Calculated properties

HSE06 run on Sn3SiGe4 (Amm2) (remark: doubtful: it includes the strain energy of another functional's geometry) finished: formation energy per atom = 0.10 eV atom⁻¹
PBEsol run on Ni₂AuGa (Fm3̄m, #225) (remark: without LO-TO splitting) finished: highest optical phonon frequency at Γ = 216 1/cm
WC run on Ca4PCl5 (C2/m), -2% uniaxial strain along [100] finished: energy difference ΔE with respect to the unstrained lattice = 2.290 meV atom⁻¹, uniaxial tensile stress (negative in compression) = -1.399 GPa
r2SCAN run on BaSr₂Pb₃Se₆ (C2/m, #12) finished: theoretical energy band gap = 1.91 eV
PBEsol run on Li2ZnSiS4 (Pmn21) finished: average electron effective mass = 0.30 m_0
r2SCAN run on Ti₂AgAl₃ (Cmmm, #65), +0.75% biaxial strain parallel to (010) finished: cell parameter a = 3.983 Å, b = 12.34 Å, cell length c = 3.951 Å, mass per unit volume = 4.865 g/cc, average distance from each atom to its closest neighbor = 2.804 Å, minimum first-shell distance around Ag = 2.805 Å
r2SCAN run on MgZnO₂ (I4₁/amd, #141), -1.6% strain applied along the [001] axis finished: cell parameter a = 4.250 Å, cell length c = 8.380 Å, mass per unit volume = 5.339 g/cc, average distance from each atom to its closest neighbor = 2.078 Å, minimum first-shell distance around Mg = 2.062 Å, longest Mg–X distance (X = first-shell neighbor) = 2.125 Å
HSE06 run on silver(II) fluoride (AgF₂) (P2₁/c, #14), -0.5% biaxial strain parallel to (001) finished: volume per atom = 15.7 Å3/atom [lab value: unstrained AgF2 (Pbca): volume 13.80 Å³/atom (diffraction)]
HSE06 run on WMoPtAl (F4̄3m, #216) finished: theoretical energy band gap = 0.00 eV
PBEsol run on CaMg3Se4 (Cm), -3.6% uniaxial strain along [010] finished: theoretical energy band gap = 2.39 eV
HSE06 run on Na₂CaSnCl₆ (R3, #146) finished: mass per unit volume = 2.507 g/cc, average distance from each atom to its closest neighbor = 2.772 Å, cell parameter a = 7.101 Å, cell length c = 19.00 Å, average of the 6 shortest interatomic distances from the Ca site = 2.762 Å
HSE06 run on Ti₂In (Cmcm, #63), -1.5% biaxial strain parallel to (001) finished: theoretical energy band gap = 0.00 eV
r2SCAN run on ZnAl2Se4 (I-42m), -1% biaxial strain in the (110) plane (remark: without LO-TO splitting) finished: highest optical phonon frequency at Γ = 412 1/cm
optB86b-vdW run on CsRb₂Ir₃S₆ (Cm, #8), -2% biaxial strain parallel to (001) finished: theoretical direct band gap = 1.322 eV
SevenNet-l3i5 (machine-learned potential) run on LiSr2NSe (P4/mmm) finished: bulk modulus B_0 = 46 GPa
HSE06 run on AlBN₂ (Pmc2₁, #26), at a pressure of 6 GPa finished: theoretical energy band gap = 5.57 eV